{"formula": "Al₂TeO₆", "sg": "P-31m, #162", "case": "+3% isotropic strain within the (11-20) plane", "xc": "PET-OMAD-S (machine-learned potential)", "mean atomic volume [Å³ per atom]": 10.0}
{"formula": "C₂H₆N₁₀O₂", "sg": "P-1, #2", "case": "+1% isotropic strain within the (001) plane", "measured": "unstrained C2H6N10O2 (P-1): volume 8.77 Å³/atom (298 K, diffraction)", "xc": "r2SCAN+D4", "mean atomic volume [Å³ per atom]": 8.9}
{"formula": "NaGaS₂", "sg": "I-42d, #122", "xc": "DFT-HSE06", "mean atomic volume [Å³ per atom]": 23.1}
{"formula": "Ta₂Co₃NiSi₆", "sg": "R3m, #160", "xc": "MACE-MPA-0 (machine-learned potential)", "mean atomic volume [Å³ per atom]": 14.1}
{"formula": "Al₂W₅", "sg": "R-3m, #166", "xc": "PET-MAD-S 1.6 (machine-learned potential)", "mean atomic volume [Å³ per atom]": 15.6}
{"formula": "Ti₂Sb", "sg": "Pnma, #62", "xc": "PET-OMat-S (machine-learned potential)", "mean atomic volume [Å³ per atom]": 19.0}
{"formula": "Hf₄SnS₇Se₃", "sg": "P3m1, #156", "case": "+0.8% [11-20] uniaxial strain", "xc": "HSE06+D3", "mean atomic volume [Å³ per atom]": 23.9}
{"formula": "Ca3SiO", "sg": "Imma", "case": "+1% uniaxial strain along [010]", "measured": "unstrained Ca3SiO (Pnma): volume 20.98 Å³/atom (diffraction)", "xc": "DFT-r2SCAN", "mean atomic volume [Å³ per atom]": 21.0}
{"formula": "SrPtF6", "sg": "Fm-3m", "case": "+1.5% biaxial strain in the (001) plane", "xc": "DFT-r2SCAN", "mean atomic volume [Å³ per atom]": 21.0}
{"formula": "TiRhCoZn", "sg": "F-43m, #216", "xc": "DFT-r2SCAN", "mean atomic volume [Å³ per atom]": 12.9}
{"formula": "Ni₄Te₃SO₄", "sg": "I4mm, #107", "case": "magnetic ordering: ferromagnetic", "xc": "DFT-PBEsol", "mean atomic volume [Å³ per atom]": 16.3}
{"formula": "CoAl₂SO₈", "sg": "Cmmm, #65", "xc": "DFT-PBEsol", "mean atomic volume [Å³ per atom]": 8.4}